Simulation summary

NaPdH2 (R-3m) was studied in r²SCAN, where its volume equals 10 Å³/atom.

MgGa2 (P63/mmc) was studied in rev-vdW-DF2, where its volume equals 19 Å³/atom. In the lab, it shows a volume of 19.01 Å³/atom (diffraction).

LiBe3GaS5 (P1) was studied in PBEsol, harmonic, where its lowest optical phonon at Γ (negative if imaginary) by PBEsol equals 146 cm⁻¹, its highest phonon at Γ without the LO shift by PBEsol equals 595 cm⁻¹, its lowest phonon among the waves that double the cell (negative if imaginary) by PBEsol equals 84 cm⁻¹, its most imaginary phonon (negative, or 0 if there is none) by PBEsol equals 0 cm⁻¹, its top of the phonon spectrum by PBEsol equals 627 cm⁻¹ and its mean phonon frequency by PBEsol equals 343 cm⁻¹.

K13S2 (R-3) was studied in r²SCAN, where its density equals 1.03 g/cm³ and its cohesive energy equals 1.55 eV/atom.